First-principles data

When YInAlGaO6 (#146) is calculated with GGA-PBEsol, the mean electron effective mass is 0.32 m_e.
When a neutral native N interstitial in AlBN2 (#6) (32-site supercell, all Δμ = 0 relative to the elemental phases) is calculated with GGA-PBEsol, the formation energy is 2.0 eV.
We ran SevenNet-0 (machine-learned potential) on Fe2CoPd (#123) and found that its formation energy is 0.0 eV/atom.
When the PbHfS3(010) surface (#62) (d_slab = 3.8 Å) is calculated with SevenNet-0 (machine-learned potential), the surface energy is 0.3 J/m2.
We ran PBEsol+D3(BJ) on the Sn2Ge2C(010) surface (#8) (d_slab = 7.9 Å) and found that its electron affinity is 4.2 eV.
When the Ta2O5(110) surface (#65) (d_slab = 7.4 Å) is calculated with optB88-vdW, the electron affinity is 4.0 eV. As measured, Ta2O5 (phase not stated) has an electron affinity of 3.3 eV.
We ran PET-OMat-S (machine-learned potential) on ReCoP (#62) and found that its shear modulus (Hill average) is 142.5 GPa, its Young's modulus (Hill average) is 363.9 GPa, its Poisson's ratio (Hill average) is 0.277, its longitudinal speed of sound in a polycrystal is 6.000 km/s, its transverse speed of sound in a polycrystal is 3.334 km/s and its elastic Debye temperature is 484.0 K.
When GaAl2N3 (#8) is calculated with MACE-MPA-0 (machine-learned potential), the volume is 11 Å³/atom.
We ran GGA-PBEsol on NaLiGa2Te4 (#82) (remark: doubtful: the cell and its end members may not have kept one structure) and found that its energy of mixing from LiGaTe2 and NaGaTe2 in the I-42d structure is 16.56 meV/atom.
When SiGe15 (P3m1) is calculated with GGA-PBE, the calculated gap between filled and empty levels is 0.039 eV.
When PbMg5TeSSe4 (#8) is calculated with r²SCAN, the mean distance from S to its 3 nearest neighbours is 2.463 Å and the mean distance from Te to its 3 nearest neighbours is 2.725 Å.
When a sheet of ZrMoS4 (Pmma) (1 layer) is calculated with r2SCAN+rVV10, the electron affinity is 6.3 eV.
We ran GGA-PBE on a (0001)-oriented film of Te (about 8 Å thick, with sulfur in place of the outermost tellurium) (remark: doubtful) and found that its density of states within about 0.2 eV of the Fermi level is 0.446 states/eV per atom.
When the WC-type MoN(11-20) surface (d_slab = 7.2 Å) is calculated with GGA-PBE, the work function is 4.3 eV. Experiment gives MoN (phase not stated) a work function of 5.33 eV (capacitor top electrode material).
We ran LDA on a neutral Hf antisite on the Zr site (site 1 of 2) in HfZr3O8 (#25) (24-atom supercell) and found that its calculated widest gap near the Fermi level is 4.045 eV and its calculated gap between filled and empty levels is 4.045 eV.
We ran PBE+D3(BJ) on an isolated sheet of YBr3 (#12) (3-layer stack) and found that its cleavage energy is 0.2 J/m2.
We ran HSE on a Hg-on-Y substitution in Y2O3 (#167) (1/12 substitution) and found that its calculated widest gap near the Fermi level is 3.433 eV, its calculated gap between filled and empty levels is 0.434 eV, its net spin moment of the cell is 1 μB and its largest spin moment on one atom is 0.137 μB. Experiment gives undoped Y2O3 (Ia-3) a band gap of 5.6 eV (approximate).
When an isolated sheet of CuSe (#129) (4-layer stack) is calculated with LDA, the density of states within about 0.2 eV of the Fermi level is 0.672 states/eV per atom.
We ran rev-vdW-DF2 on the PdAu(110) surface (#221) (d_slab = 11.4 Å) (remark: doubtful) and found that its density of states within about 0.2 eV of the Fermi level is 0.755 states/eV per atom.
We ran WC on the WMoSi4(100) surface (#65) (d_slab = 9.0 Å) (remark: doubtful: it includes the strain energy of another functional's geometry) and found that its surface energy is 2.4 J/m2.
We ran MACE-MPA-0 (machine-learned potential) on the Au(100) surface (#139) (d_slab = 8.5 Å) and found that its surface energy is 1.0 J/m2. In the lab, Au (Fm-3m) shows a mean surface energy of 1.4 J/m² (solid-vapor).
When face-centered cubic Ru is calculated with MACE-MPA-0 (machine-learned potential), the volume is 14 Å³/atom. Experimentally, Ru (P63/mmc) has a volume of 13.57 Å³/atom (diffraction).
When an isolated sheet of In3GaTe2Se2 (#8) (2-layer stack) is calculated with PBE0@PBE, the calculated smallest direct gap is 2.025 eV.
When WMoIrCoCu4 (Amm2) is calculated with LDA, the density of states within about 0.4 eV of the Fermi level is 0.917 states/eV per atom.